We ran PET-OMAD-S (machine-learned potential) on ordered K₀.₅Na₀.₅Zn₀.₅Cd₀.₅Sb₀.₅As₀.₅ [No. 156] and found that its lowest optical-branch frequency at the BZ center (negative for an imaginary mode) is 45.60 cm-1.

We ran r²SCAN+rVV10 on Pt₄TiSSe₉ [No. 156] and found that its bulk modulus is 43 GPa.

We ran r²SCAN on Sc₂NiIn₈ [No. 123] and found that its lattice parameter a is 4.510 Å, its unit-cell edge length c is 11.74 Å, its density is 7.422 g/cm^3 and its mean NN distance is 2.935 Å.

We ran MACE-MPA-0 (machine-learned potential) on PdV₇Ge₄ [No. 164] (remark: without LO-TO splitting) and found that its ω_max(Γ) is 231 cm-1.

We ran HSE06 on LaCr₇O₁₂ [No. 204] and found that its net magnetic moment μ is 1.05 Bohr magnetons per atom.

When Fe₈Au [No. 71] (NM calculation) is calculated with MS-PBEl, the calculated band gap is 0.00 eV.

When Nb₅VCoAg [No. 25] is calculated with HSE06 (remark: doubtful: it includes the strain energy of another functional's geometry), the E_form is 0.22 eV/atom.

We ran LAK on ScSbSe₃ [No. 11] ((001) biaxial strain, ε = +1.6%) and found that its electron effective mass is 0.75 m₀.

When ordered GaTe₀.₅S₀.₅ [No. 164] (ordered P3̄m1 structure with 17% unlike-atom pairs) is calculated with r²SCAN (remark: doubtful: it includes the strain energy of another functional's geometry), the E_form is -0.55 eV/atom.

We ran PBEsol on InMnGe [No. 129] and found that its transverse elastic wave velocity in the polycrystal is 2.513 km s⁻¹ and its Debye temperature from elastic constants is 324.7 K.

We ran PBEsol on Mg2STe [I-42d] and found that its calculated Eg (direct) is 2.387 eV.

When pyrochlore gadolinium stannate is calculated with N12, the maximum local spin moment is 6.741 Bohr magnetons. In the lab, it shows an ordered moment of 6 μB (pyrochlore, for Gd, 0.1 K, powder neutron diffraction).

When Ta3O8 [Pmma] (-0.75% uniaxial strain along [010]) is calculated with HSEsol, the near-Fermi-level density of states (DOS, window half-width ≈ 0.4 eV) is 0.299 states/eV per atom, the energy relative to the unstrained structure is 1.258 meV/atom and the tension-positive uniaxial stress is -4.280 GPa.

When NdAuAl [No. 189] is calculated with r²SCAN, the E_form is -0.80 eV/atom.

We ran BLYP+D3(BJ) on an isolated sheet of ordered Sn₀.₅Ge₀.₅Bi₂Se₄ (remark: doubtful) and found that its EA is 5.39 eV.

When K₂CdSnCl₆ [No. 146] is calculated with PBEsol, the harmonic average of the effective mass of holes over crystal directions is 0.839 m₀, the arithmetic mean of the Voigt and Reuss shear moduli is 8.00 GPa, the Young's modulus (Voigt–Reuss–Hill average) is 21.95 GPa, the C11 is 44.85 GPa and the C12 is 28.72 GPa.

When NaAc₂FeSe₆ [No. 225] is calculated with PBEsol, the near-Fermi-level density of states (DOS, window half-width ≈ 0.2 eV) is 0.772 states/eV per atom, the C11 is 99.64 GPa, the C12 is 43.26 GPa, the C44 is -7.40 GPa and the maximum local spin moment is 1.784 Bohr magnetons.

We ran HSE06+D3 on C₈H₁₀ [No. 14] (at p = 1 GPa) and found that its volume is 8.0 Å³/atom. In experiments on C8H10 (P21/c) at ambient pressure, the volume is 9.18 Å³/atom (160 K, diffraction).

We ran PBEsol on Y₂W [No. 139] and found that its near-Fermi-level density of states (DOS, window half-width ≈ 0.2 eV) is 1.447 states/eV per atom and its Fermi-surface average of vF is 3.391 10⁵ m/s.

We ran PBEsol on K₄Na₂PBi [No. 187] (remark: without LO-TO splitting) and found that its ω_max(Γ) is 174 cm-1.

We ran HSE06 on Pb₂SnZnS₄ [No. 123] (remark: doubtful: it includes the strain energy of another functional's geometry) and found that its E_form is -0.42 eV/atom.

When V₂Sn₃Se₁₀ [No. 164] (at p = 2 GPa) is calculated with LDA, the near-Fermi-level density of states (DOS, window half-width ≈ 0.4 eV) is 0.443 states/eV per atom, the spin polarisation in the vicinity of the Fermi level is 64.59 % and the maximum local spin moment is 1.249 Bohr magnetons.

When CoVO₄ [No. 13] is calculated with r²SCAN, the volume is 9.0 Å³/atom.

We ran r²SCAN on ordered HfIrCoIn₀.₅Ga₀.₅ [No. 115] ((001) biaxial strain, ε = +2%) and found that its lattice parameter a is 4.665 Å, its unit-cell edge length c is 5.845 Å, its density is 13.62 g/cm^3, its mean NN distance is 2.720 Å, its minimum distance from Ir to its nearest neighbors is 2.738 Å and its maximum distance from Ir to its first-shell neighbors is 3.301 Å.

When In₂WO₆ [No. 121] is calculated with LDA, the lowest optical-branch frequency at the BZ center (negative for an imaginary mode) is 69.60 cm-1.

We ran r²SCAN on TaGeNi₁₂Ga₂ [No. 139] and found that its volume is 11.3 Å³/atom.

We ran r²SCAN on Rh₂MnIn [No. 123] and found that its E_form is -0.50 eV/atom.

We ran PBEsol0 on Pb₂SnS₃ [No. 38] (uniaxial [001] strain of -1.5%) and found that its calculated Eg (direct) is 1.709 eV.

When Nb₂Al₃ [No. 63] is calculated with PBEsol, the volume is 16.2 Å³/atom.

We ran r²SCAN on Ga₇As₆Sb [No. 160] (remark: doubtful: the gap is so narrow that the bands may be crossed or inverted) and found that its calculated band gap is 0.04 eV.

We ran r²SCAN+D3(BJ) on VPtS₄ [No. 8] (UUD spin structure) and found that its maximum local spin moment is 1.094 Bohr magnetons and its energy relative to the ferromagnetically initialized solution is 46.70 meV per V atom.

We ran r²SCAN+D3(BJ) on C₄H₃BrN₂ [No. 14] (at p = 3 GPa) and found that its lowest optical-branch frequency at the BZ center (negative for an imaginary mode) is 34.47 cm-1.